## tetragonal C2VZr (space group P4/mmm)
DFT (LDA) results
volume: 10.7 Å3/atom

## RuAg (space group R-3m)
DFT-PBEsol results
volume: 14.8 Å3/atom

## cubic CaF6Sn (space group Fm-3m)
DFT-PBEsol results
volume: 18.8 Å3/atom

## NaCl-type lithium iodide
PBE+D3(BJ) results
volume: 25.5 Å3/atom
measured: volume 27.00 Å³/atom (diffraction)